First-principles data

NiPtAu$_{2}$ (No. 10) | r2SCAN | ρ 17.37 g cm⁻³ | mean NN distance 2.780 Å | average distance from Pt to its 12 nearest neighbors 2.798 Å | average distance from Ni to its 12 nearest neighbors 2.798 Å
Rh5Sn (Cmmm) | r2SCAN | ρ 11.98 g cm⁻³ | mean NN distance 2.695 Å | unit-cell parameter a 3.873 Å | b 11.64 Å | c 3.893 Å | average nearest-neighbor distance at the 12-coordinate Sn site 2.768 Å
Ca$_{2}$La$_{4}$Sn$_{2}$CN (No. 139) | r2SCAN | ρ 5.616 g cm⁻³ | mean NN distance 2.743 Å | unit-cell parameter a 7.300 Å | c 9.979 Å | average distance from N to its 6 nearest neighbors 2.544 Å | average distance from C to its 6 nearest neighbors 2.560 Å
bismuthinite (bismuth(III) sulfide) | r2SCAN+D3(BJ) | ρ 6.823 g cm⁻³ | mean NN distance 2.654 Å | unit-cell parameter a 11.36 Å | b 3.982 Å | c 11.07 Å | average first-shell bond length around the Bi site 2.756 Å; vs expt.: density 6.78 g/cm³ (bismuthinite), a = 11.322 Å (powder X-ray diffraction, on the paper's own axes)
Sc2YAl2N5 (R3m) | r2SCAN | ρ 4.671 g cm⁻³ | mean NN distance 2.186 Å | unit-cell parameter a 3.123 Å | c 38.22 Å | average nearest-neighbor distance at the 6-coordinate Y site 2.336 Å
Sb3Al3N2As4 (P3m1) | r2SCAN | ρ 4.758 g cm⁻³ | mean NN distance 2.339 Å | unit-cell parameter a 3.954 Å | c 19.95 Å | average first-shell bond length around the Sb site 2.480 Å
Cd$_{6}$S$_{2}$Se$_{3}$Te (No. 156) | r2SCAN | ρ 5.327 g cm⁻³ | mean NN distance 2.617 Å | unit-cell parameter a 4.328 Å | c 21.20 Å | average nearest-neighbor distance at the 4-coordinate Cd site 2.653 Å
NbPtAl (No. 216) | r2SCAN | ρ 9.482 g cm⁻³ | mean NN distance 2.616 Å | unit-cell parameter a 6.043 Å | average nearest-neighbor distance at the 4-coordinate Nb site 2.616 Å
LiCNS (No. 160) | r2SCAN | ρ 1.322 g cm⁻³ | mean NN distance 1.476 Å | unit-cell parameter a 4.164 Å | c 16.32 Å | average first-shell bond length around the Li site 1.924 Å
LaPt (No. 194) | r2SCAN | ρ 10.42 g cm⁻³ | mean NN distance 2.950 Å | unit-cell parameter a 4.629 Å | c 5.735 Å | average nearest-neighbor distance at the 8-coordinate Pt site 2.992 Å
ordered Zr$_{0.5}$Ti$_{0.5}$S$_{2}$ (No. 74) | r2SCAN | ρ 3.391 g cm⁻³ | mean NN distance 2.464 Å | unit-cell parameter a 7.004 Å | b 7.371 Å | c 10.14 Å | average distance from Ti to its 6 nearest neighbors 2.446 Å
InTaO$_{4}$ (indium tantalate) (No. 109) | r2SCAN | ρ 8.088 g cm⁻³ | mean NN distance 1.986 Å | unit-cell parameter a 6.779 Å | c 6.429 Å | average nearest-neighbor distance at the 6-coordinate In site 2.156 Å
zinc-blende Si$_{0.5}$Ge$_{0.5}$, +3.6% uniaxial strain parallel to [001] | HSE06 | ρ 3.841 g cm⁻³ | mean NN distance 2.419 Å | smallest first-neighbour distance of germanium 2.419 Å | maximum distance from Ge to its first-shell neighbors 2.419 Å | average transverse strain -0.866 %
Na$_{3}$AsS$_{4}$ (sodium thioarsenate) (No. 217) | HSE06 | ρ 2.550 g cm⁻³ | mean NN distance 2.441 Å | unit-cell parameter a 7.077 Å | average nearest-neighbor distance at the 4-coordinate As site 2.170 Å
ordered InAs$_{0.5}$P$_{0.5}$ (No. 8) | r2SCAN | ρ 5.142 g cm⁻³ | mean NN distance 2.582 Å | unit-cell parameter a 15.73 Å | b 4.241 Å | c 7.340 Å | conventional unit-cell parameter β 117.8 degrees
SeO$_{2}$ (selenium dioxide) (No. 19) | r2SCAN | ρ 4.034 g cm⁻³ | mean NN distance 1.676 Å | unit-cell parameter a 4.350 Å | c 8.084 Å | average nearest-neighbor distance at the 4-coordinate Se site 1.987 Å; vs expt.: SeO2 (selenolite, tetragonal, P42/mbc): density 4.161 g/cm³ (299 K, X-ray diffraction)
Na$_{2}$RuI$_{6}$ (No. 148) | rVV10 | ρ 4.862 g cm⁻³ | mean NN distance 2.841 Å | unit-cell parameter a 7.580 Å | c 18.71 Å | average first-shell bond length around the I site 2.755 Å
Ba8Zn3Cd (C2/m) | r2SCAN | ρ 4.377 g cm⁻³ | mean NN distance 3.502 Å | unit-cell parameter a 11.81 Å | b 11.81 Å | c 8.205 Å | conventional unit-cell parameter β 111.1 degrees
Ti$_{5}$NbC$_{3}$ (No. 157) | r2SCAN | ρ 5.093 g cm⁻³ | mean NN distance 2.121 Å | unit-cell parameter a 5.308 Å | c 4.921 Å | average distance from Nb to its 3 nearest neighbors 2.177 Å | average distance from Ti to its 3 nearest neighbors 2.119 Å
TaNb2HfN4 (Pmm2) | r2SCAN | ρ 11.27 g cm⁻³ | mean NN distance 2.231 Å | unit-cell parameter a 2.881 Å | b 5.966 Å | c 5.155 Å | average nearest-neighbor distance at the 6-coordinate Hf site 2.264 Å
MoTi$_{3}$CN (No. 38) | r2SCAN | ρ 5.866 g cm⁻³ | mean NN distance 2.046 Å | unit-cell parameter a 3.082 Å | b 7.010 Å | c 6.959 Å | average nearest-neighbor distance at the 3-coordinate Mo site 2.117 Å
Ca2GaSbO6 (C2/m) | HSE06 | ρ 5.313 g cm⁻³ | mean NN distance 2.040 Å | unit-cell parameter a 9.426 Å | b 5.463 Å | c 5.468 Å | conventional unit-cell parameter β 125.3 degrees
ordered ThNBr$_{0.25}$Cl$_{0.75}$ (No. 107) | r2SCAN | ρ 8.086 g cm⁻³ | mean NN distance 2.655 Å | unit-cell parameter a 5.787 Å | c 14.35 Å | average distance from Cl to its 13 nearest neighbors 3.348 Å | average distance from Br to its 13 nearest neighbors 3.367 Å
K$_{3}$NaSiCN$_{4}$ (No. 8) | r2SCAN | ρ 2.077 g cm⁻³ | mean NN distance 1.917 Å | unit-cell parameter a 11.88 Å | b 5.572 Å | c 5.728 Å | conventional unit-cell parameter β 94.14 degrees
ZrTaGaC (No. 164) | r2SCAN | ρ 9.478 g cm⁻³ | mean NN distance 2.386 Å | unit-cell parameter a 3.221 Å | c 13.81 Å | average nearest-neighbor distance at the 3-coordinate Zr site 2.267 Å
Ti2Bi5Se12 (C2/m) | r2SCAN | ρ 6.594 g cm⁻³ | mean NN distance 2.703 Å | unit-cell parameter a 16.29 Å | b 7.426 Å | c 9.012 Å | conventional unit-cell parameter β 105.2 degrees
CsAgCl$_{2}$ (No. 129) | r2SCAN | ρ 4.089 g cm⁻³ | mean NN distance 2.804 Å | unit-cell parameter a 5.067 Å | c 9.860 Å | average first-shell bond length around the Cl site 2.676 Å
Ca$_{3}$S$_{2}$Se (No. 164) | r2SCAN | ρ 3.013 g cm⁻³ | mean NN distance 2.881 Å | unit-cell parameter a 4.089 Å | c 10.02 Å | average nearest-neighbor distance at the 6-coordinate Ca site 2.892 Å
SnSi$_{4}$O$_{9}$ (No. 5) | r2SCAN | ρ 3.988 g cm⁻³ | mean NN distance 1.675 Å | unit-cell parameter a 7.079 Å | b 11.11 Å | c 4.349 Å | conventional unit-cell parameter β 114.1 degrees
LuSc$_{2}$S$_{4}$ (No. 12) | r2SCAN | ρ 4.449 g cm⁻³ | mean NN distance 2.577 Å | unit-cell parameter a 12.50 Å | b 3.724 Å | c 6.417 Å | conventional unit-cell parameter β 100.7 degrees
Y$_{6}$P$_{3}$TeS$_{2}$ (No. 12) | r2SCAN | ρ 4.832 g cm⁻³ | mean NN distance 2.777 Å | unit-cell parameter a 6.984 Å | b 12.09 Å | c 7.058 Å | conventional unit-cell parameter β 109.3 degrees
Ti$_{4}$N (No. 221) | r2SCAN | ρ 4.745 g cm⁻³ | mean NN distance 2.251 Å | unit-cell parameter a 4.158 Å | average first-shell bond length around the Ti site 2.653 Å